Calculated properties

When Sn4Sr4As3P in Cm is calculated with GGA-PBEsol, the mean atomic volume is 27.8 Å³ per atom.
When Li2CdGeS2Se2 in C2 is calculated with GGA-PBEsol, the mean atomic volume is 22.3 Å³ per atom.
We ran r²SCAN on CuCo2Hf in P4/mmm and found that its mean atomic volume is 12.8 Å³ per atom.
We ran SevenNet-0 (machine-learned potential) on B20 RuSi (+2.25% biaxial strain in the (001) plane) and found that its mean atomic volume is 13.1 Å³ per atom.
We ran r²SCAN on Sn7C in P-43m and found that its mean atomic volume is 29.7 Å³ per atom.
We ran HSE12s on SnCuPdLu in F-43m and found that its mean atomic volume is 18.3 Å³ per atom.
As measured, SnNi (P63/mmc) has a volume of 18.18 Å³/atom (diffraction). We ran PET-OMat-S (machine-learned potential) on SnNi in P63/mmc and found that its mean atomic volume is 17.4 Å³ per atom.
We ran optB88-vdW on Na2RbH2F in I4/mmm and found that its mean atomic volume is 17.5 Å³ per atom.